Calculated properties

Crystal  Symmetry  System  Method  Remark  Refractive index  Birefringence Δn  experimental value
scheelite-type lead molybdenum oxide  -  based on the r²SCAN-rVV10 crystal structure  r2SCAN  of the electrons alone, at long wavelengths  2.24  0.0939  refractive index = 2.39 (at 633 nm), size of the birefringence = 0.121 (wulfenite, at 589 nm, uniaxial negative)
rock-salt BaO  Fm-3m  on the r2SCAN structure  r2SCAN with spin-orbit coupling, by independent particles and with the shift to HSE06's gap, at long wavelengths  -  1.92  0.000  refractive index = 1.98 (at 589.3 nm, 293 K)
monoclinic calcium gadolinium oxoborate  Cm  -  LDA  of the electrons alone, at long wavelengths  1.83  0.0327  size of the birefringence = 0.035 (single crystal, at 532 nm)
perovskite potassium trifluorocobaltate(II)  -  r2SCAN+U relaxed structure  r2SCAN+U with independent particles and G0W0's gap, at long wavelengths  -  1.48  0.00210  refractive index = 1.468 (powder, at 589 nm, grain immersion)